compound, space group, system, theory, average volume per atom [Å³ per atom], experiment
TlPbCuO₂, No. 2, -, r2SCAN+rVV10, 19.3, -
LiFeMo₂O₈, No. 2, -, r2SCAN+U, 13.3, "volume 13.14 Å³/atom (173 K, diffraction)"
ice IX (water), -, -, r2SCAN, 8.1, volume 8.59 Å³/atom (diffraction)
Tl3(CO3)Cl, Cm, -, PBEsol, 20.9, -
MgCoMnF₆, No. 35, -, r2SCAN+U, 11.9, -
lithium indium sulfide, No. 8, -, r2SCANh, 22.7, LiInS2 (Pna21): volume 22.43 Å³/atom (diffraction)
LiSrTe2, P4/nmm, -, PBE, 29.8, -
calcium pyroborate, No. 2, -, r2SCAN, 12.2, "Ca2B2O5 (P21/c): volume 11.91 Å³/atom (293 K, diffraction)"
Tl₂PdBr₅Cl, No. 8, -, r2SCAN+rVV10, 28.5, -
magnesium sulphate, No. 31, -, HSE06, 10.8, MgSO4 (Pnma): volume 11.35 Å³/atom (diffraction)
Zn₃H₂Cl₄, No. 43, -, r2SCAN, 24.7, -
metaarsenic acid, No. 8, -, r2SCAN+rVV10, 9.5, -
Zr5AuSb3, P63/mcm, -, r2SCAN, 21.6, -
Si2NHCl6, Cm, -, r2SCAN+D4, 25.5, -
ZrReSi, No. 189, -, PBE, 16.2, -
calcium magnesium silicide, No. 62, -, PBE, 22.9, "volume 22.68 Å³/atom (100 K, diffraction)"
MgTa₂O₄, No. 51, no spin, r2SCAN, 11.0, -
calcium gallate, No. 59, -, r2SCAN+rVV10, 11.6, CaGa2O4 (P21/c): volume 13.29 Å³/atom (diffraction)
half-Heusler ThRhSb, -, -, optB86b-vdW, 24.9, -
LiBe₂MoO₄, No. 166, -, r2SCAN+U, 8.9, -
LaAuAl₃, No. 107, -, r2SCAN, 20.8, -
Mn₃SbO₆, No. 1, -, r2SCAN+U, 11.5, -
HgSi₂O₄Cl₂, No. 166, -, r2SCAN+rVV10, 21.6, -
HgSe, R-3, -, r2SCAN, 34.8, HgSe (F-43m): volume 28.07 Å³/atom (diffraction)
PbSn2F6, P-1, -, r2SCAN+rVV10, 17.1, -
RaVHO₂, No. 63, -, r2SCAN+U+rVV10, 13.6, -
CuSc₂Se₄, No. 227, -, r2SCAN+rVV10, 22.7, -
calcium carbonate, No. 182, -, r2SCAN, 12.4, "CaCO3 (R-3c): volume 12.25 Å³/atom (297 K, diffraction)"
anti-Ruddlesden-Popper Sr₄Sb₂O, -, -, PBE, 31.0, -
CsFeTiO₄, No. 33, -, r2SCAN+U, 19.2, -
KCrSe2, Fd-3m, -, r2SCAN, 23.2, -
RbGd₂GaS₅, No. 140, -, r2SCAN+rVV10, 22.6, -